Simulation summary

[SCAN] BiGe2SbTe5 (space group No. 156) (remark: doubtful: it includes the strain energy of another functional's geometry): formation energy = -0.09 eV/atom
[r2SCAN+rVV10] BiSb3Se3Te3 (space group No. 160) (remark: doubtful: it includes the strain energy of another functional's geometry): formation energy = -0.25 eV/atom
[SevenNet-0 (machine-learned potential)] TiMoNb2Co8 (space group No. 156): formation energy = -0.20 eV/atom
[SevenNet-0 (machine-learned potential)] PtCuAl2 (space group P3m1): formation energy = -0.30 eV/atom
[r2SCAN meta-GGA] PbGeNAs (space group No. 156) (remark: doubtful: it includes the strain energy of another functional's geometry): formation energy = 0.19 eV/atom
[DFT (PBEsol)] MgAu (space group No. 166): formation energy = -0.36 eV/atom
[MACE-MPA-0 (machine-learned potential)] VMoSSe3 (space group No. 156) (remark: doubtful: it includes the strain energy of another functional's geometry): formation energy = -0.72 eV/atom
[DFT-LDA] GeBi2Sb2Se7 (space group P-3m1) (remark: doubtful: it includes the strain energy of another functional's geometry): formation energy = -0.28 eV/atom
[r2SCAN+rVV10] ordered Na0.5Li0.5TaO3 (space group No. 25) (remark: doubtful: it includes the strain energy of another functional's geometry): formation energy = -2.93 eV/atom
[r2SCAN meta-GGA] Ti3Nb3C4Si2 (space group No. 156) (remark: doubtful: it includes the strain energy of another functional's geometry): formation energy = -0.76 eV/atom
[SevenNet-0 (machine-learned potential)] TlAuSnF6 (space group No. 156): formation energy = -1.79 eV/atom
[DFT (PBE)] InGa2Sb3 (space group Imm2): formation energy = -0.14 eV/atom
[r2SCAN+SOC] Ta2I (space group No. 12) (remark: doubtful: it includes the strain energy of another functional's geometry): formation energy = 0.51 eV/atom
[DFT (PBE)] InAlPBi (space group No. 25): formation energy = -0.10 eV/atom
[MACE-MPA-0 (machine-learned potential)] FeTeSe (space group No. 31): formation energy = -0.24 eV/atom
[DFT (PBEsol)] CoW2Ge3Si3 (space group No. 107): formation energy = -0.15 eV/atom
[DFT (PBEsol)] Au3InSn4 (space group No. 164): formation energy = -0.14 eV/atom
[MACE-MPA-0 (machine-learned potential)] TaNbMo (space group P3m1): formation energy = -0.08 eV/atom
[AM05] ordered Ga0.5Al0.5As (space group No. 46) (remark: doubtful: it includes the strain energy of another functional's geometry): formation energy = -0.38 eV/atom
[DFT (PBEsol)] FePtNi6 (space group Fm-3m) (remark: doubtful: it includes the strain energy of another functional's geometry): formation energy = -0.04 eV/atom
[DFT (PBE)] Sr2SnNbO6 (space group P4/mmm) (remark: doubtful: it includes the strain energy of another functional's geometry): formation energy = -2.39 eV/atom
[PET-MAD-S 1.6 (machine-learned potential)] copper(I) sulfide (Cu2S) (space group No. 224): formation energy = -0.11 eV/atom; vs expt.: Cu2S (chalcocite, P21/c): formation enthalpy -79.5 kJ/mol (298.15 K)
[DFT-LDA] cadmium chloride (CdCl2), sheet: formation energy = -1.31 eV/atom
[DFT (PBEsol)] HfSnS4 (space group No. 74): formation energy = -1.10 eV/atom
[DFT (PBEsol)] magnesium indium telluride (MgIn2Te4) (space group No. 82): formation energy = -0.43 eV/atom
[PBE+U] Eu4PtGa12 (space group No. 229): formation energy = -0.45 eV/atom
[r2SCAN meta-GGA] Sc2GeSiO7 (space group No. 8): formation energy = -3.13 eV/atom
[DFT (PBEsol)] magnesium silicon nitride (MgSiN2) (space group No. 156): formation energy = -0.96 eV/atom
[DFT-LDA] ordered PbS0.9Se0.1 (space group No. 12) (remark: doubtful: it includes the strain energy of another functional's geometry): formation energy = -0.58 eV/atom
[DFT (PBEsol)] Fe3Cu (space group Cmmm): formation energy = 0.15 eV/atom
[DFT (PBEsol)] pseudobrookite-type magnesium dititanate (remark: doubtful: it includes the strain energy of another functional's geometry): formation energy = -3.11 eV/atom; vs expt.: formation enthalpy -2508 kJ/mol (powder, 298 K, quoted from thermochemical tables)
[DFT (PBE)] WS3 (space group P4/ncc): formation energy = -0.32 eV/atom